{"formula": "C8H16N2O8S2", "sg": "P-1", "xc": "DD-r2SCANH", "calculated E_g (direct) [eV]": 6.872}
{"formula": "VW3S4Te4", "sg": "P3m1", "xc": "r2SCAN+rVV10", "electronic density of states near the Fermi level (within about 0.4 eV) [states/eV per atom]": 0.398, "DOS spin polarization near E_F [%]": 4.44}
{"formula": "AgCu2GaTe4", "sg": "I-42m", "xc": "DFT-r2SCAN", "average volume per atom [Å³ per atom]": 27.5}
{"formula": "C10H8Cl2F2N2Pt", "sg": "P-1", "case": "P = 1.5 GPa", "xc": "DFT (LDA)", "electron effective mass [mₑ]": 1.86}
{"formula": "CoLaSb", "sg": "I4_1md", "xc": "DFT-r2SCAN", "bulk modulus B_0 [GPa]": 91}
{"formula": "NbSe4Sn2Te2", "sg": "P3m1", "xc": "TM", "calculated electronic band gap [eV]": 0.00}
{"formula": "Cr4ZrSe8", "sg": "P-3m1", "case": "spins alternating (10-10) planes", "xc": "DFT-PBEsol", "average volume per atom [Å³ per atom]": 19.3}
{"formula": "ZnS", "sg": "P63mc", "case": "at 2.5 GPa", "xc": "DFT-PBEsol", "average volume per atom [Å³ per atom]": 18.6, "lab value": "ZnS (16-layer polytype, P63mc) at ambient pressure: volume 19.78 Å³/atom (diffraction)"}
{"formula": "FeHfPd6", "sg": "P4/mmm", "case": "biaxially strained by -2.4% in the (001) plane", "xc": "DFT (LDA)", "net magnetic moment μ [μB/atom]": 0.53}
{"formula": "HgNiPt4", "sg": "P4/mmm", "xc": "DFT-PBEsol", "electronic density of states near the Fermi level (within about 0.2 eV) [states/eV per atom]": 0.974, "modulus of rigidity (Hill average) [GPa]": 59.94, "polycrystalline Young's modulus (Hill) [GPa]": 165.6, "elastic tensor component C11 [GPa]": 343.8, "elastic tensor component C12 [GPa]": 162.5, "elastic tensor component C13 [GPa]": 201.5}
{"formula": "Ga2O6V7", "sg": "C2/m", "case": "at the lattice parameters of Ti7Ga2O6", "xc": "DFT-PBEsol", "remark": "doubtful: the run may have ended in a false, metastable or unconverged electronic or spin state", "DOS spin polarization near E_F [%]": 13.42, "largest single-site spin moment (m_max) [Bohr magnetons]": 1.177}
{"formula": "CdHg2Zn2Te5", "sg": "R3m", "xc": "Stillinger-Weber (force field)", "remark": "without LO-TO splitting", "maximum zone-center phonon frequency (no LO-TO splitting) [cm⁻¹]": 267}
{"formula": "CdHgSSe", "sg": "P3m1", "xc": "DFT-HSE06", "calculated electronic band gap [eV]": 0.78}
{"formula": "NiPb3Sr", "sg": "I4mm", "xc": "r2SCAN-L", "remark": "doubtful: it includes the strain energy of another functional's geometry", "enthalpy of formation [eV atom⁻¹]": -0.25}
{"formula": "IrPdSi", "sg": "P4/nmm", "xc": "TPSS", "remark": "doubtful: it includes the strain energy of another functional's geometry", "enthalpy of formation [eV atom⁻¹]": -0.36}
{"formula": "MoS8V2", "sg": "Cmm2", "xc": "DFT-PBEsol", "electronic density of states near the Fermi level (within about 0.4 eV) [states/eV per atom]": 0.375}
{"formula": "S2Ta", "sg": "P4_2/mnm", "xc": "DFT-r2SCAN", "electronic density of states near the Fermi level (within about 0.2 eV) [states/eV per atom]": 0.450}
{"formula": "HfSSe", "sg": "P6_3mc", "case": "ε = +1.5% along [1-100], all other strain components zero", "xc": "DFT (LDA)", "strain energy per atom [meV/atom]": 1.837, "uniaxial stress σ (positive in tension) [GPa]": 1.998}
{"formula": "CuS2Tl", "sg": "P-4m2", "xc": "BEEF-vdW", "bulk modulus B_0 [GPa]": 51}
{"formula": "C20H14N2O8", "sg": "P-1", "xc": "r2SCAN+D3(BJ)", "unit-cell parameter b [Å]": 10.01, "c [Å]": 12.22, "crystal density [g/cc]": 1.647, "average distance from each atom to its closest neighbor [Å]": 1.142, "longest O bond length in the first coordination shell [Å]": 1.247, "lab value": "a = 10.261, b = 12.294, c = 3.775 Å (single crystal, 296 K, single-crystal diffraction, on the paper's own axes)"}
{"formula": "BiI6MgNa", "sg": "P312", "xc": "MN15-L", "hole effective mass (harmonic mean over directions) [mₑ]": 1.210}
{"formula": "Rb2AgBiF6", "sg": "Fm-3m", "xc": "DFT-PBEsol", "average volume per atom [Å³ per atom]": 19.7}
{"formula": "CS2", "sg": "P42/mnm", "xc": "r2SCAN+D3(BJ)", "average volume per atom [Å³ per atom]": 26.6}
{"formula": "CsNa2RbSSe", "sg": "Amm2", "xc": "DFT-HSE06", "enthalpy of formation [eV atom⁻¹]": -1.17}
{"formula": "LuOSi", "sg": "R-3m", "xc": "DFT (LDA)", "hole effective mass (harmonic mean over directions) [mₑ]": 0.558, "median optical transition energy E_med [eV]": 3.598}
{"formula": "Al2Au2C3", "sg": "R3m", "case": "P = 1.5 GPa", "xc": "DFT-r2SCAN", "lattice parameter along the a axis [Å]": 3.384, "crystal density [g/cc]": 8.672, "average distance from each atom to its closest neighbor [Å]": 1.999, "shortest bond length from Al to its first coordination sphere [Å]": 1.960, "longest Al bond length in the first coordination shell [Å]": 2.113, "ΔV/V [%]": -1.085}
{"formula": "CdMg2O4Zn", "sg": "P3m1", "case": "ε_biax = +2.4% in the (0001) plane, all other strains zero", "xc": "HISS", "calculated E_g (direct) [eV]": 3.021, "hole effective mass (harmonic mean over directions) [mₑ]": 1.260}
{"formula": "GaInSe3TeZn", "sg": "P1", "case": "ε = +2.4% along [100], all other strain components zero", "xc": "DFT-HSE06", "calculated E_g (direct) [eV]": 1.906, "hole effective mass (harmonic mean over directions) [mₑ]": 0.360, "strain energy per atom [meV/atom]": 2.037, "uniaxial stress σ (positive in tension) [GPa]": 1.179}
{"formula": "Pb3Sn2HgSe6", "sg": "C2/m", "xc": "PET-MAD-S 1.6 (machine-learned potential)", "average volume per atom [Å³ per atom]": 27.9}
{"formula": "Fe6TlGe", "sg": "P4/mmm", "xc": "DFT-PBEsol", "enthalpy of formation [eV atom⁻¹]": 0.13}
{"formula": "CePt2Al2", "sg": "P4/nmm", "xc": "DFT-r2SCAN", "remark": "doubtful", "enthalpy of formation [eV atom⁻¹]": -1.17}
{"formula": "Mn2SiV", "sg": "P4/mmm", "case": "biaxially strained by +1.5% in the (001) plane", "xc": "PBEsol+DMFT", "largest local d moment surviving at long times in the paramagnet [Bohr magnetons]": 0.425, "largest instantaneous d-shell moment m_inst [Bohr magnetons]": 1.903, "quasiparticle mass enhancement": 1.511}